Computed values

- Mg2MnPt3 (P4/mmm): r2SCAN meta-GGA largest atomic magnetic moment 4.09 Bohr magnetons, magnetic polarization J 0.00 T, unsigned degree of spin polarisation at EF 0.0 %, lowest energy among non-FM spin configurations, referenced to FM -99 meV per magnetic atom
- LiNi3C (Pm-3m): r2SCAN meta-GGA (remark: the magnetic order is undecided) largest atomic magnetic moment 0.27 Bohr magnetons, magnetic polarization J 0.20 T, unsigned degree of spin polarisation at EF 70 %, lowest energy among non-FM spin configurations, referenced to FM 3 meV per magnetic atom
- Sr4Mn4O11 (Amm2): r2SCAN+U largest atomic magnetic moment 3.09 Bohr magnetons, magnetic polarization J 0.00 T, lowest energy among non-FM spin configurations, referenced to FM -77 meV per magnetic atom
- Rb13Fe4O17 (P1): HSE06 hybrid DFT largest atomic magnetic moment 2.25 Bohr magnetons, magnetic polarization J 0.08 T, lowest energy among non-FM spin configurations, referenced to FM -3 meV per magnetic atom
- SnWO4 (I41md): r2SCAN+U largest atomic magnetic moment 0.97 Bohr magnetons, magnetic polarization J 0.33 T, lowest energy among non-FM spin configurations, referenced to FM 4.7 meV per magnetic atom
- SrMnCoP2 (P4/nmm): r2SCAN meta-GGA (remark: the magnetic order is undecided) largest atomic magnetic moment 3.54 Bohr magnetons, magnetic polarization J 0.08 T, unsigned degree of spin polarisation at EF 14 %, lowest energy among non-FM spin configurations, referenced to FM -216 meV per magnetic atom
- MnPd2Sn3 (P-4m2): r2SCAN meta-GGA largest atomic magnetic moment 4.28 Bohr magnetons, magnetic polarization J 0.40 T, unsigned degree of spin polarisation at EF 5 %, lowest energy among non-FM spin configurations, referenced to FM 6 meV per magnetic atom
- NaLaTc2O6 (Pmn21): r2SCAN meta-GGA largest atomic magnetic moment 1.48 Bohr magnetons, magnetic polarization J 0.00 T, lowest energy among non-FM spin configurations, referenced to FM -300 meV per magnetic atom
- La2CoRhO6 (C2/m): r2SCAN+U largest atomic magnetic moment 2.62 Bohr magnetons, magnetic polarization J 0.38 T, unsigned degree of spin polarisation at EF 98 %, lowest energy among non-FM spin configurations, referenced to FM 6 meV per magnetic atom
- LaCoPO (P4/nmm): r2SCAN meta-GGA (remark: the magnetic order is undecided) largest atomic magnetic moment 0.63 Bohr magnetons, magnetic polarization J 0.10 T, unsigned degree of spin polarisation at EF 35 %, lowest energy among non-FM spin configurations, referenced to FM 0.0 meV per magnetic atom [lab value: ordered moment = 0.295 μB (powder, for Co, dc magnetisation in the ferromagnetic phase), saturation moment per atom = 0.07375 μB (layered RMXO-type oxide, powder, dc magnetization)]
- V2MnSb3 (P63/mmc): r2SCAN meta-GGA largest atomic magnetic moment 3.51 Bohr magnetons, magnetic polarization J 0.00 T, unsigned degree of spin polarisation at EF 0.0 %, lowest energy among non-FM spin configurations, referenced to FM -23 meV per magnetic atom
- NiFe2O4 (Pmma): r2SCAN+U largest atomic magnetic moment 3.92 Bohr magnetons, magnetic polarization J 0.00 T, lowest energy among non-FM spin configurations, referenced to FM -173 meV per magnetic atom [lab value: NiFe2O4 (inverse spinel, Fd-3m): ordered moment = 4.73 μB (for Fe, octahedral B site, neutron diffraction); NiFe2O4 (spinel, Fd-3m): saturation magnetisation = 0.34 T (293 K)]
- LiMnGa2O5 (C2/m): r2SCAN+U largest atomic magnetic moment 3.37 Bohr magnetons, magnetic polarization J 0.00 T, lowest energy among non-FM spin configurations, referenced to FM -43 meV per magnetic atom
- KBa2CoO4 (C2/c): r2SCAN+U largest atomic magnetic moment 2.65 Bohr magnetons, magnetic polarization J 0.31 T, lowest energy among non-FM spin configurations, referenced to FM 1 meV per magnetic atom
- NiMnO3 (R3c): r2SCAN meta-GGA largest atomic magnetic moment 2.44 Bohr magnetons, magnetic polarization J 0.25 T, lowest energy among non-FM spin configurations, referenced to FM -69 meV per magnetic atom [lab value: NiMnO3 (R-3): ordered moment = 2.2 μB (for Mn, neutron diffraction); NiMnO3 (ilmenite, R-3): saturation magnetisation = 0.126 T (298 K)]
- CuCr2Se2SCl (P41): r2SCAN meta-GGA largest atomic magnetic moment 2.90 Bohr magnetons, lowest energy among non-FM spin configurations, referenced to FM 12 meV per magnetic atom
- Mn4OSe3 (I-42m): BEEF-vdW largest atomic magnetic moment 3.75 Bohr magnetons, magnetic polarization J 0.00 T, lowest energy among non-FM spin configurations, referenced to FM -232 meV per magnetic atom
- V2F9 (P1): r2SCAN meta-GGA (remark: the magnetic order is undecided) largest atomic magnetic moment 0.39 Bohr magnetons, magnetic polarization J 0.08 T, lowest energy among non-FM spin configurations, referenced to FM 1 meV per magnetic atom
- Fe2BrF5 (P4/nbm): r2SCAN+U+rVV10 largest atomic magnetic moment 4.00 Bohr magnetons, magnetic polarization J 0.00 T, lowest energy among non-FM spin configurations, referenced to FM -173 meV per magnetic atom
- MnVO2 (R-3m): r2SCAN+U largest atomic magnetic moment 4.21 Bohr magnetons, magnetic polarization J 0.00 T, lowest energy among non-FM spin configurations, referenced to FM -169 meV per magnetic atom
- Ti4V3C2N5 (I4/mmm): r2SCAN meta-GGA largest atomic magnetic moment 0.90 Bohr magnetons, magnetic polarization J 0.00 T, unsigned degree of spin polarisation at EF 0.0 %
- CdNiF5 (C2/c): r2SCAN+U largest atomic magnetic moment 0.93 Bohr magnetons, magnetic polarization J 0.00 T, lowest energy among non-FM spin configurations, referenced to FM -34 meV per magnetic atom
- FeS (Pnma): r2SCAN meta-GGA largest atomic magnetic moment 3.13 Bohr magnetons, magnetic polarization J 0.00 T, unsigned degree of spin polarisation at EF 0.0 %, lowest energy among non-FM spin configurations, referenced to FM -195 meV per magnetic atom [lab value: FeS (hexagonal): ordered moment = 4 μB (for Fe, neutron diffraction)]
- Rb3CrI5Cl (Pm): r2SCAN+rVV10 largest atomic magnetic moment 2.84 Bohr magnetons, magnetic polarization J 0.00 T, lowest energy among non-FM spin configurations, referenced to FM -17 meV per magnetic atom
- Cu3Cl4 (P21/c): r2SCAN meta-GGA largest atomic magnetic moment 0.38 Bohr magnetons, magnetic polarization J 0.08 T, unsigned degree of spin polarisation at EF 100 %, lowest energy among non-FM spin configurations, referenced to FM 10.8 meV per magnetic atom
- EuCu4Al8 (I4/mmm): r2SCAN meta-GGA largest atomic magnetic moment 6.73 Bohr magnetons, magnetic polarization J 0.00 T, unsigned degree of spin polarisation at EF 0.0 %, lowest energy among non-FM spin configurations, referenced to FM -12 meV per magnetic atom
- Mn2HgSb2 (I4/mmm): r2SCAN meta-GGA largest atomic magnetic moment 4.16 Bohr magnetons, magnetic polarization J 0.00 T, lowest energy among non-FM spin configurations, referenced to FM -286 meV per magnetic atom
- Y12Ni5Si2 (Imm2): r2SCAN meta-GGA largest atomic magnetic moment 0.12 Bohr magnetons, magnetic polarization J 0.02 T, unsigned degree of spin polarisation at EF 0.0 %, lowest energy among non-FM spin configurations, referenced to FM 4 meV per magnetic atom
- Rb2Yb2Pt7 (P-3m1): r2SCAN meta-GGA largest atomic magnetic moment 0.32 Bohr magnetons, magnetic polarization J 0.03 T, unsigned degree of spin polarisation at EF 61 %, lowest energy among non-FM spin configurations, referenced to FM 0.0 meV per magnetic atom
- Ni3Mo2O8(TeO3) (C2/m): r2SCAN+U largest atomic magnetic moment 1.70 Bohr magnetons, magnetic polarization J 0.00 T, lowest energy among non-FM spin configurations, referenced to FM -2 meV per magnetic atom
- Fe3Ir4Al (P-3m1): r2SCAN meta-GGA largest atomic magnetic moment 3.39 Bohr magnetons, magnetic polarization J 0.18 T, unsigned degree of spin polarisation at EF 9 %, lowest energy among non-FM spin configurations, referenced to FM -104 meV per magnetic atom
- MnNi2Cu (P4/mmm): r2SCAN meta-GGA largest atomic magnetic moment 3.64 Bohr magnetons, magnetic polarization J 1.22 T, unsigned degree of spin polarisation at EF 53 %, lowest energy among non-FM spin configurations, referenced to FM 50 meV per magnetic atom